Compound  Symmetry  Functional  Result  experimental value
NbNi2Be3  P6/mmm  DFT (PBEsol)  direction-averaged CLTE (PBEsol, full QHA, T = 300 K) 8.4 ppm/K; fraction of the positive expansion contribution compensated by NTE modes (mode Grüneisen parameter γ_i < 0) at 300 K, calculated with PBEsol 0.0 %  -
RbNaSiF6  F-43m  PBEsol, fully quasi-harmonic  direction-averaged CLTE (PBEsol, full QHA, T = 300 K) 45.2 ppm/K  -
calcite LuBO3  R-3c  PBEsol, fully quasi-harmonic  direction-averaged CLTE (PBEsol, full QHA, T = 300 K) 3.6 ppm/K  linear thermal expansion coefficient 11.69 10⁻⁶/K (along c, 293 K, high-temperature powder XRD)
NaBeAs  P4/nmm  DFT (PBEsol)  direction-averaged CLTE (PBEsol, full QHA, T = 300 K) 23.3 ppm/K; proportion of the expansion from γ > 0 modes offset by γ < 0 modes at 300 K in PBEsol 0.0 %  -
Hf6Ti7B16  Imm2  PBEsol, fully quasi-harmonic  direction-averaged CLTE (PBEsol, full QHA, T = 300 K) 5.8 ppm/K  -
AgGaSiS4  I-4  DFT (PBEsol)  direction-averaged CLTE (PBEsol, full QHA, T = 300 K) 10.0 ppm/K; proportion of the expansion from γ > 0 modes offset by γ < 0 modes at 300 K in PBEsol 1 %  -
AgIO3  P2_12_12_1  DFT (PBEsol)  direction-averaged CLTE (PBEsol, full QHA, T = 300 K) 35.0 ppm/K; proportion of the expansion from γ > 0 modes offset by γ < 0 modes at 300 K in PBEsol 3 %  -
U4ZrC3  R-3m  DFT (PBEsol)  direction-averaged CLTE (PBEsol, full QHA, T = 300 K) 5.5 ppm/K; proportion of the expansion from γ > 0 modes offset by γ < 0 modes at 300 K in PBEsol 0.0 %  -
Sc2Pt5Be2Al  P4/mbm  PBEsol, fully quasi-harmonic  direction-averaged CLTE (PBEsol, full QHA, T = 300 K) 9.3 ppm/K  -
elpasolite K2LiAlF6  -  PBEsol, fully quasi-harmonic  direction-averaged CLTE (PBEsol, full QHA, T = 300 K) 52.0 ppm/K  -
K3Ni6Ge2P4  Cm  PBEsol, fully quasi-harmonic  direction-averaged CLTE (PBEsol, full QHA, T = 300 K) 18.8 ppm/K  -
SrVTcB6  Imm2  PBEsol, fully quasi-harmonic  direction-averaged CLTE (PBEsol, full QHA, T = 300 K) 6.4 ppm/K  -
LiAlO2  I-42d  PBEsol, fully quasi-harmonic  direction-averaged CLTE (PBEsol, full QHA, T = 300 K) 10.7 ppm/K  LiAlO2 (phase not stated): linear thermal expansion coefficient 12.4 10⁻⁶/K (298 to 1273 K)
Li3CuO2  Ibam  DFT (PBEsol)  direction-averaged CLTE (PBEsol, full QHA, T = 300 K) 21.8 ppm/K; proportion of the expansion from γ > 0 modes offset by γ < 0 modes at 300 K in PBEsol 0.0 %  -
Pr3Ta2N6  I4/mmm  DFT (PBEsol)  direction-averaged CLTE (PBEsol, full QHA, T = 300 K) 9.0 ppm/K; proportion of the expansion from γ > 0 modes offset by γ < 0 modes at 300 K in PBEsol 0.0 %  -